[N12] Zr₄CrCN₄ [Imm2]: net magnetization = 0.20 μ_B/atom
[HSE] CaPb₂Te₃ [Immm] (remark: doubtful: it includes the strain energy of another functional's geometry): formation energy from the elements = -0.92 eV atom⁻¹
[HSE06+D3] alpha-CO [P213], -1.2% uniaxial strain along [001] (remark: doubtful: two programs disagree under rev-vdW-DF2): mean ε_trans = 2.040 %
[r²SCAN] MoO₂ [C2/m]: density = 5.788 g cm⁻³, average nearest-neighbour interatomic distance = 1.997 Å, cell parameter a = 14.46 Å, b-axis lattice constant = 3.194 Å, c lattice constant = 4.770 Å, β (conventional cell) = 91.89 deg [measured: MoO2 (tugarinovite, P21/c): density 6.46 g/cm³]
[HSE] TaO₂ [I4₁/a]: computed energy gap = 1.32 eV [measured: TaO2 (P42/mnm): band gap 0.3 eV (film, spectroscopic ellipsometry)]
[r2SCAN+D3(BJ)] CBrN [Pmmn], ε_biax = -1.6% in the (010) plane: volume = 21.5 A^3/atom
[GAM] Ag4Sn [C2/m]: computed energy gap = 0.00 eV
[PET-MAD-S 1.6 (machine-learned potential)] Zr3Ta3Ir2 [Pmm2]: wavenumber of the lowest-lying optical phonon at the Brillouin zone centre (negative if imaginary) = 75.12 cm-1
[r²SCAN] Fe₂Co₃Ga [P3̄m1]: net magnetization = 1.67 μ_B/atom
[LDA] NaInAs [C2/m] (remark: doubtful: it includes the strain energy of another functional's geometry): formation energy from the elements = -0.33 eV atom⁻¹
[MS0] FePSe [Immm]: DOS within ~0.2 eV of EF = 0.539 states/eV per atom, spin polarization near the Fermi level = -20.56 %, maximum spin magnetic moment on a single atom = 1.437 μB
[BEEF-vdW] Co₅Ni₄ [I4/mmm], shear strain of +0.75% between the [001] and [110] directions: DOS within ~0.2 eV of EF = 1.003 states/eV per atom, spin polarization near the Fermi level = -71.34 %, maximum spin magnetic moment on a single atom = 1.660 μB
[HSE] TaSn₂S₆ [R3̄], shear strain of +2.25% between the [112̄0] and [0001] directions: DOS within ~0.2 eV of EF = 0.190 states/eV per atom
[HSE] Cs2NpI6 [Fm-3m] (remark: doubtful): mh* (harmonic average over directions) = 1.172 m0
[mBEEF] WNi₄Al₃ [I4/mmm]: DOS within ~0.2 eV of EF = 0.503 states/eV per atom
[r²SCAN] BaAg₂ [P6/mmm]: elastic-constant Debye temperature TD = 166.2 K
[PET-OMat-S (machine-learned potential)] ordered Hf₀.₅Zr₀.₅Sb₀.₅As₀.₅ [P3̄m1]: speed of sound (shear waves, polycrystal) = 2.553 km s⁻¹, elastic-constant Debye temperature TD = 301.0 K
[r²SCAN] UPS [P4/nmm]: bulk elastic modulus = 93 GPa
[r2SCAN+rVV10] TeSe3O8 [Pm]: median photon energy of the optical transitions = 7.060 eV
[GGA-PBEsol] NbMoIr₆ [P6̄m2]: volume = 14.4 A^3/atom
[HSE] MoCr₄Mg [F4̄3m]: VRH Poisson's ratio = 0.320, speed of sound (longitudinal, polycrystalline) = 7.050 km s⁻¹, speed of sound (shear waves, polycrystal) = 3.628 km s⁻¹, elastic-constant Debye temperature TD = 516.8 K
[WC] MoP [P6₃/mmc]: computed energy gap = 0.00 eV [measured: MoP (P-6m2): band gap 0 eV (a metal, no gap)]
[HSE] La₂InO₂ [I4/mmm], ε_biax = -1.6% in the (001) plane: computed energy gap = 0.00 eV
[HSEsol] CsAcSe₂ [P6₃/mmc]: computed smallest direct gap = 3.330 eV
[r²SCAN] Fe₄SnC₂Se [P6̄m2]: volume = 12.0 A^3/atom
[MACE-MPA-0 (machine-learned potential)] fluorite-type PtAl₂: volume = 17.4 A^3/atom [measured: volume 17.20 Å³/atom (diffraction)]
[r²SCAN] Ni₂MoS₂Se₄ [P3m1]: DOS within ~0.2 eV of EF = 0.440 states/eV per atom
[r²SCAN] SrB₂S₄ [R3̄]: arithmetic mean of the Voigt and Reuss shear moduli = 10.75 GPa, modulus of elasticity (Hill average) = 28.73 GPa, elastic stiffness coefficient c11 = 78.64 GPa, elastic stiffness coefficient c12 = 37.27 GPa, elastic stiffness coefficient c13 = 11.89 GPa
[WC] Ta5Nb3N8 [Amm2]: DOS within ~0.4 eV of EF = 0.189 states/eV per atom
[rVV10] C₆H₁₈Cr₂N₁₂ [R3̄], 1 GPa: maximum spin magnetic moment on a single atom = 2.654 μB
[GGA-PBEsol] LaNi₂Ge₂ [I4/mmm]: DOS within ~0.4 eV of EF = 0.839 states/eV per atom
[LDA] Be2Cl3I [Cm]: computed energy gap = 5.44 eV